Simulation summary

Calculations on monoclinic BiSbSe2Te (space group C2/m, monoclinic) with PET-OMAD-S+D3(BJ) (machine-learned potential) (remark: without LO-TO splitting) yield a highest Γ-point phonon frequency of 178 cm⁻¹. In experiments on BiSbSe2Te (alloy, R-3m), the highest zone-centre phonon is 186.6 cm⁻¹ (5 K, Raman).
With DFT (PBEsol), we obtain for trigonal lanthanum yttrium lutetium oxide (La2YLuO6) (space group P3m1, trigonal) (remark: without LO-TO splitting) a highest Γ-point phonon frequency of 568 cm⁻¹.
With DFT (PBE), we obtain for orthorhombic palladium nickel germanide (PdNiGe) (space group Amm2, orthorhombic) (remark: without LO-TO splitting) a highest Γ-point phonon frequency of 269 cm⁻¹.
Calculations on CoCu3 (space group C2/c) with MEAM (force field) (remark: without LO-TO splitting) yield a highest Γ-point phonon frequency of 245 cm⁻¹.
With DFT (PBEsol), we obtain for Pb5S2Se3 (space group I4/mmm) (remark: without LO-TO splitting) a highest Γ-point phonon frequency of 191 cm⁻¹.
Calculations on tetragonal ordered Zr0.2Ti0.8N (space group I4/mmm, tetragonal) with PET-MAD-S 1.6 (machine-learned potential) (remark: without LO-TO splitting) yield a highest Γ-point phonon frequency of 598 cm⁻¹.
Calculations on Bi4AsTe4Cl (space group C2/m) with MACE-MPA-0+D3(BJ) (machine-learned potential) (remark: without LO-TO splitting) yield a highest Γ-point phonon frequency of 145 cm⁻¹.
Calculations on Pd2Ni3 (space group C2/m) with MACE-MPA-0 (machine-learned potential) (remark: without LO-TO splitting) yield a highest Γ-point phonon frequency of 236 cm⁻¹.
With MEAM (force field), we obtain for MnFeNi2 (space group P4mm) (remark: without LO-TO splitting) a highest Γ-point phonon frequency of 280 cm⁻¹.
Calculations on Hf5C2N3 (space group R-3m) with PET-OMAD-S (machine-learned potential) (remark: without LO-TO splitting) yield a highest Γ-point phonon frequency of 633 cm⁻¹.
Calculations on CoZnTe2 (space group P-3m1) with SevenNet-l3i5 (machine-learned potential) (remark: without LO-TO splitting) yield a highest Γ-point phonon frequency of 141 cm⁻¹.
Calculations on rhombohedral Ti2CO (space group R-3m, rhombohedral) with MACE-MPA-0 (machine-learned potential) (remark: without LO-TO splitting) yield a highest Γ-point phonon frequency of 556 cm⁻¹.
Calculations on rhombohedral ordered InP0.5Sb0.5 (space group R-3m, rhombohedral) with MACE-MPA-0 (machine-learned potential) (remark: without LO-TO splitting) yield a highest Γ-point phonon frequency of 160 cm⁻¹.
With MACE-MPA-0+D3(BJ) (machine-learned potential), we obtain for trigonal ordered GaTe0.5Se0.5 (space group P3m1, trigonal) (remark: without LO-TO splitting) a highest Γ-point phonon frequency of 272 cm⁻¹.
With PET-MAD-S 1.6 (machine-learned potential), we obtain for orthorhombic ordered PtGe0.5Si0.5 (space group Pmn2_1, orthorhombic) (remark: without LO-TO splitting) a highest Γ-point phonon frequency of 372 cm⁻¹.
With SevenNet-l3i5 (machine-learned potential), we obtain for tetragonal CoCu2 intermetallic (space group I4/mmm, tetragonal) (remark: without LO-TO splitting) a highest Γ-point phonon frequency of 308 cm⁻¹.